First-principles data

compound; symmetry; system; functional; remark; result; lab value
Mn2PdZn; P4/mmm; +2.4% biaxial strain in the (001) plane; PET-OMat-S (machine-learned potential); not the ground state; atomic volume 15 Å3/atom; -
tetragonal dimanganese antimonide; P4/nmm; moments aligned ferromagnetically; WC; doubtful: it includes the strain energy of another functional's geometry; enthalpy of formation 0.1 eV/atom; Mn2Sb (P4/nmm): formation enthalpy = -27 kJ/mol (give or take 0.015, at 298 K, by direct synthesis calorimetry)
TiO2-II; Pbcn; -; LAK; -; theoretical smallest direct gap 3.174 eV; TiO2 (anatase, I41/amd): smallest direct gap = 3.5 eV
hexagonal MoVS4; P-6m2; -; PBE+D3(BJ); -; "average DOS within approximately ±0.2 eV of the Fermi level 0.306 states/eV per atom; near-EF spin polarization -37.65 %; maximum atom-resolved spin moment 0.708 μB"; -
orthorhombic TiTa2NbC4; Cmmm; biaxially strained by -0.8% in the (001) plane; DFT-PBE; -; atomic volume 11 Å3/atom; -
Co7Cu3; Amm2; -; DFT-PBEsol; -; "average DOS within approximately ±0.2 eV of the Fermi level 0.798 states/eV per atom; near-EF spin polarization -56.43 %; maximum atom-resolved spin moment 1.644 μB"; -
Mg2TiSiO6; R-3; R-3 order with 0% unlike pairs; DFT-r2SCAN; -; atomic volume 9 Å3/atom; -
rhombohedral NaInF4; R-3m; -; DFT-PBEsol; -; "lowest optical-branch frequency at the BZ center (negative for an imaginary mode) 112.8 cm-1; average electronic part of the relative permittivity 2.353; zero-frequency electronic refractive index (directional average) 1.534; birefringence (ne − no) -0.020"; -
hexagonal Ta7Fe6B8; P6/m; -; DFT-PBE; -; atomic volume 11 Å3/atom; -
trigonal ordered Cd0.25Zn0.75S; P3m1; +2.4% [1-100] uniaxial strain; Stillinger-Weber (force field); -; "strain energy 3.712 meV atom⁻¹; uniaxial stress σ (positive in tension) 2.439 GPa"; -
orthorhombic ordered Ge0.5Si0.5O2; Cmmm; at 6 GPa; GLLB-SC; -; theoretical band gap 5.8 eV; -
rhombohedral ordered Mg0.125Zn0.875O; R3m; -1.5% biaxial strain parallel to (10-10), zero out-of-plane strain; DFT-PBE; -; "mean NN distance 1.980 Å; shortest Mg–neighbor distance in the first coordination shell 1.966 Å; maximum distance from Mg to its first-shell neighbors 1.970 Å"; -
Mg2CdZnSe4; Pm; -; r2SCAN+D3(BJ); -; atomic volume 26 Å3/atom; -
Ga6P5As; C222; -; PET-OMAD-S (machine-learned potential); -; lowest optical-branch frequency at the BZ center (negative for an imaginary mode) 80.30 cm-1; -
BiSbTe3; -; nanosheet, both in-plane lattice constants changed by +1.5%; HSE06@PBE; -; electron affinity (EA) 4.3 eV; -
beta-gallium selenide; -; -; DFT (LDA); -; lowest optical-branch frequency at the BZ center (negative for an imaginary mode) 19.40 cm-1; -
stannite-type copper cadmium tin selenide; -; biaxially strained by -0.8% in the (001) plane; DFT-r2SCAN; -; atomic volume 24 Å3/atom; unstrained Cu2CdSnSe4 (I-42m): volume = 24.26 Å³/atom (diffraction)
tetragonal ScZnTlC2; P-4m2; at 5 GPa; DFT-PBE; -; atomic volume 16 Å3/atom; -
monoclinic WMoC2O2; Cm; -; PBE+D3(BJ); -; enthalpy of formation -0.2 eV/atom; -
BaSrZr2O6; P4/mmm; +1.2% biaxial strain in the (001) plane; DFT-PBEsol; -; atomic volume 15 Å3/atom; -
tetragonal ordered Zr0.5Hf0.5O2; P-4m2; at 6 GPa; DFT-r2SCAN; doubtful; directionally averaged hole effective mass (harmonic mean) 1.198 mₑ; -
tistarite (titanium(III) oxide); -; -; DFT-r2SCAN; doubtful: it includes the strain energy of another functional's geometry; enthalpy of formation -3.2 eV/atom; formation enthalpy = -1518 kJ/mol (298 K)
monoclinic Sc2AlGa3N6; Cm; -; HSEsol; -; theoretical band gap 3.1 eV; -
trigonal WMoS3Se; P3m1; -3.6% [0001] uniaxial strain; HSE06@PBE; -; theoretical smallest direct gap 1.921 eV; -
rutile WO2; P42/mnm; -; DFT-PBEsol; doubtful: it includes the strain energy of another functional's geometry; enthalpy of formation -2.0 eV/atom; WO2 (P21/c): formation enthalpy = -134 kcal/mol
tetragonal ZnCu2; I4/mmm; -; DFT-PBE; -; average DOS within approximately ±0.2 eV of the Fermi level 0.281 states/eV per atom; -
SrPd2BiP; I4mm; -; PET-OMat-S (machine-learned potential); -; enthalpy of formation -0.6 eV/atom; -
rhombohedral InAlPBi; R3m; biaxially strained by -4.5% in the (0001) plane; DFT-PBEsol; -; atomic volume 27 Å3/atom; -
monoclinic ordered Ta0.25Nb0.75O2; P2/m; -; DFT-r2SCAN; -; enthalpy of formation -2.8 eV/atom; -
La2HgSnO6; R-3; -; DFT-PBE; -; atomic volume 16 Å3/atom; -
TiS2; -; sheet, on the lattice of TiSe2; PET-MAD-S 1.6 (machine-learned potential); without LO-TO splitting; maximum zone-center phonon frequency (no LO-TO splitting) 349 cm-1; -
rhombohedral PdSnSb2; R3m; [11-20], [1-100] shear strain component = +0.75%; DFT-PBEsol; -; "mean NN distance 2.650 Å; shortest Pd–neighbor distance in the first coordination shell 2.586 Å; maximum distance from Pd to its first-shell neighbors 2.614 Å"; -